PBEsol predicts that a neutral missing La atom (VLa) in tetragonal Ni<sub>2</sub>LaGe<sub>2</sub> (I4/mmm) (periodic cell with 25 atoms) (remark: doubtful: the average over energy may be far from the value at the Fermi level itself, and can even change the other way) has an electronic DOS in a window of about ±0.4 eV centered on the Fermi energy of 0.757 states/eV per atom.
PBE gives tetragonal AgLiF<sub>2</sub> (I-42d) an a-axis length of 5.192 angstrom, a c-axis lattice parameter of 8.205 angstrom, a mass per unit volume of 4.588 g cm⁻³, an average nearest-neighbor distance of 2.002 angstrom and a shortest interatomic contact of 1.875 angstrom.
PBE+D3 predicts that the (11-20) surface of trigonal MgGeN<sub>2</sub> (P3m1) (slab thickness = 4.8 Å) has an IP of 5.2 eV.
PBE+D3(BJ) predicts that AlCl3 (C2/m, No. 12) has a calculated band gap of 5.1 eV.
r²SCAN predicts that the (110) surface of TiMoN (I41md) (4.4 Å film) has an E<sub>surf</sub> of 2.9 J/m^2.
PBE gives 2H-SiC (P63mc) a V/N of 11 Å^3/atom. In the lab, it shows a volume of 10.34 Å³/atom (diffraction).
PBE+D3 gives the (110) surface of Cu (slab thickness = 14.2 Å) (remark: doubtful: it includes the strain energy of another functional's geometry) an E<sub>surf</sub> of 2.3 J/m^2. Measurements on Cu (Fm-3m) find a mean surface energy of 1.72 J/m² (polycrystal).
PBE predicts that the (11-20) surface of rhombohedral ordered Cd<sub>0.5</sub>Zn<sub>0.5</sub>O (R3m) (slab thickness = 6.9 Å) has an E<sub>surf</sub> of 0.6 J/m^2.
PBEsol predicts that the (110) surface of tetragonal ordered Hf<sub>0.5</sub>Zr<sub>0.5</sub>C (P4/mmm) (slab thickness = 9.3 Å) has an average nearest-neighbor distance of 2.269 angstrom, an extent of the slab's atomic coordinates along the surface normal of 6.981 angstrom and a shortest interatomic contact of 2.204 angstrom.
SevenNet-0 (machine-learned potential) gives Cu substituting for Si in WGeSi (I4mm) (1 in 9) an energy of substitution of 0.7 eV.
PBE predicts that the (110) surface of Ge2N2O (Imm2) (8.8 Å film) has an E<sub>surf</sub> of 1.5 J/m^2.
Stillinger-Weber (force field) gives Cd8Se4Te3S (R3m) a V/N of 30 Å^3/atom.
PBE predicts that a neutral Ga vacancy in InGa3As4 (P-43m) (32-atom cell) (remark: doubtful: the moment doesn't fit the electron count, so bands are partly filled on this k-mesh) has a total magnetization of the cell of 1.528 Bohr magnetons and a maximum local spin moment of 0.083 Bohr magnetons.
PBE predicts that In substituting for Si in LaMnSi (P4/nmm) (12.5% In) has an a-axis length of 4.103 angstrom, a c-axis lattice parameter of 7.592 angstrom, a mean dopant–neighbour distance over the 4 closest atoms of 2.704 angstrom and a relative change in volume per atom of 1.904 %.
AM05 predicts that trigonal TiTlKF<sub>6</sub> (P3m1) has a V/N of 16 Å^3/atom.
LDA gives the (0001) surface of C40 NbSi2 (P6422) (6.6 Å film) an electronic DOS in a window of about ±0.2 eV centered on the Fermi energy of 0.923 states/eV per atom.
PBEsol gives orthorhombic ZrC (Immm) an a-axis length of 3.303 angstrom, a unit-cell parameter b of 3.304 angstrom, a c-axis lattice parameter of 4.670 angstrom, a mass per unit volume of 6.727 g cm⁻³, an average nearest-neighbor distance of 2.335 angstrom and an average bond length from Zr to its 6 closest atoms of 2.336 angstrom. When ZrC (fcc, Fm-3m) is measured, the density is 6.46 g/cm³.
r²SCAN predicts that the (101) surface of RbInTe2 (I4/mcm) (8.5 Å film) has a calculated band gap of 1.7 eV.
r²SCAN predicts that the (010) surface of NaCuO2 (C2/m) (8.3 Å film) has a conduction band minimum below the vacuum level of 3.4 eV.
LDA predicts that a neutral H interstitial (H<sub>i</sub>) in hexagonal AlScY<sub>2</sub>O<sub>6</sub> (P-6m2) (periodic cell with 30 atoms) has a total magnetization of the cell of 1 Bohr magnetons and a maximum local spin moment of 0.438 Bohr magnetons.
PBEsol predicts that Li2CuVS4 (P-42m) (remark: doubtful: the cell and its end members may not have kept one structure) has an excess enthalpy over a mechanical mixture of P-43m Cu<sub>3</sub>VS<sub>4</sub> and P-43m Li<sub>3</sub>VS<sub>4</sub> of -4.568 meV atom⁻¹.
PBE+U gives K3RbNi2O4 (Amm2) a magnetic moment of 0.4 μB/atom.
PBEsol predicts that a freestanding sheet of AlSb has a work function Φ of 4.2 eV.
PBE+D3(BJ) predicts that α-SnO has an electronic DOS in a window of about ±0.2 eV centered on the Fermi energy of 0.042 states/eV per atom.